First-principles data

HSEsol predicts that CuMgAs (P63mc) has an average volume per atom of 19 Å³/atom. As measured, CuMgAs (P4/nmm) has a volume of 16.31 Å³/atom (diffraction).
r2SCAN+rVV10 gives MnNi2 (C2/m) (remark: not the ground state) an average volume per atom of 11 Å³/atom.